Simulation summary

MgCaO$_{4}$ (P$\bar{1}$), P$\bar{1}$ atomic arrangement with 58% mixed pairs by N12-SX → computed band gap 5.87 eV
TaAu5 (Cmmm) by MACE-MPA-0 (machine-learned potential) (remark: doubtful: it relaxed to a cell whose proportions differ from the given one's by over 8%; without LO-TO splitting) → maximum zone-center phonon frequency (no LO-TO splitting) 129 cm-1
Se (C2/m), at 6 GPa by vdW-DF2 (remark: doubtful) → density of states within about 0.2 eV of the Fermi energy 0.593 states/eV per atom
HgP$_{2}$ (R3m) by optPBE-vdW → cell volume per atom 24.9 Å³ per atom
Np (P4/nmm), under biaxial strain of +3% in the (001) plane, other dimensions fixed by AM05 (remark: doubtful) → Fermi velocity averaged over the Fermi surface 1.757 10⁵ m/s
PbRuLaSi (P2$_{1}$/m) by vdW-DF3-opt1 → cell volume per atom 22.1 Å³ per atom
Cs$_{6}$O$_{2}$ClBr (Cmmm) by DFT-r2SCAN → VRH shear modulus G 6.64 GPa, Young's modulus (Voigt–Reuss–Hill average) 17.68 GPa, Poisson's ratio (Hill) 0.332, aggregate compressional wave velocity V$_{P}$ 2.504 km/s, polycrystalline transverse sound velocity 1.255 km/s
C$_{12}$H$_{12}$CrO$_{6}$ (R3), at p = 0.5 GPa by rVV10 → cell volume per atom 9.4 Å³ per atom [expt.: C12H12CrO6 (R3) at ambient pressure: volume 10.30 Å³/atom (293 K, diffraction)]
SrKSiO$_{3}$F (P$\bar{6}$m2) by DFT (LDA) (remark: without LO-TO splitting) → maximum zone-center phonon frequency (no LO-TO splitting) 1132 cm-1
NiPd$_{2}$CoFe$_{4}$ (I4/mmm) by DFT (LDA) → cell volume per atom 11.6 Å³ per atom
Pt$_{6}$CoCr (P4mm), -1% (001) biaxial strain by DFT-r2SCAN → a 3.847 Å, c 7.853 Å, theoretical density 18.31 g/cm3, mean distance to the closest neighbouring atom 2.720 Å, shortest Cr–X distance (X in the first shell) 2.720 Å, distance from Cr to its farthest first-shell neighbor 2.764 Å
AlGaPd$_{2}$Co$_{2}$Re$_{2}$ (P$\bar{4}$m2) by DFT-PBEsol → lowest zone-center optical phonon frequency (negative if imaginary) 76.79 cm-1
Au$_{3}$La$_{4}$Ge (Pmm2) by DFT-r2SCAN → E$_{f}$ -0.89 eV per atom
BeCu2SiS4 (Ama2) by DFT-HSE06 → relative energy vs. I$\bar{4}$2m ordering 0.686 meV per atom
NaAg2LaP2 (P-3m1) by PET-OMAD-S (machine-learned potential) → lowest zone-center optical phonon frequency (negative if imaginary) 82.02 cm-1
As$_{2}$S$_{2}$Se (R$\bar{3}$m), fixed Sc$_{2}$S$_{2}$Se cell by rev-vdW-DF2 → electron effective mass 0.16 mₑ
Mn$_{2}$BaGe$_{2}$ (I4/mmm), -2% (001) biaxial strain by DFT-PBEsol → lattice strain Δd/d$_{0}$ of the (001) planes 2.949 %
Ru$_{2}$Bi$_{3}$ScO$_{9}$ (C2/m), at p = 20 GPa by DFT-r2SCAN (remark: doubtful) → shortest Bi–X distance (X in the first shell) 2.337 Å
InSc$_{2}$S (R$\bar{3}$m), under uniaxial strain of -1.5% in the [1$\bar{1}$00] direction by DFT-HSE06 → cell volume per atom 20.6 Å³ per atom
C$_{12}$F$_{8}$N$_{4}$S$_{2}$ (C2/m), at p = 1.5 GPa by rVV10 → cell volume per atom 11.7 Å³ per atom
tetragonal YSi$_{2}$, +1.2% (001) biaxial strain by DFT-r2SCAN → density of states within about 0.2 eV of the Fermi energy 0.433 states/eV per atom, total energy per atom referenced to zero strain 1.450 meV per atom, mean in-plane stress σ$_{∥}$ (positive = tensile) 0.740 GPa
InAlCu$_{10}$ (P$\bar{6}$2m) by DFT-r2SCAN → a 4.509 Å, c 8.503 Å, theoretical density 8.620 g/cm3, mean distance to the closest neighbouring atom 2.557 Å, shortest Cu–X distance (X in the first shell) 2.537 Å, distance from Cu to its farthest first-shell neighbor 2.682 Å
SnTa$_{2}$Se$_{4}$ (Imm2) by SOGGA → density of states within about 0.2 eV of the Fermi energy 0.378 states/eV per atom
DyCd$_{3}$ (I4/mmm), under uniaxial strain of -2.4% in the [110] direction by DFT-r2SCAN → magnetic moment per atom 0.00 μB/atom